Hf2Zr2VS10 [C2/m] by vdW-DF-cx -> largest spin moment on one atom 1.111 μB
brownmillerite-type C2A, Re substituting for Al (ReAl) (4-fold site), 1 out of 8 by r²SCAN (remark: doubtful: two programs disagree under PBEsol) -> largest spin moment on one atom 0.904 μB
ZnPVO5 [C2/c] by r²SCAN -> largest spin moment on one atom 1.614 μB
nickel tantalate [P42/mnm] by PBE0 -> largest spin moment on one atom 1.760 μB [expt.: ordered moment = 1.93 μB (for Ni, at 2 K, by neutron diffraction, on a powder)]
TiMnRhGe(110) surface [F-43m], 8.4 Å thick layer by HSE06 (remark: doubtful) -> largest spin moment on one atom 3.885 μB
VSn2Se6 [C2/m], two-dimensional crystal, layer count 2 by r2SCAN+D3(BJ) -> largest spin moment on one atom 1.327 μB
Zr4V2C3N3 [P3m1] by HSE06 -> largest spin moment on one atom 1.646 μB
CoAl2TeO8(010) surface [Cmmm], 9.5 Å thick layer by HSE12s -> largest spin moment on one atom 1.331 μB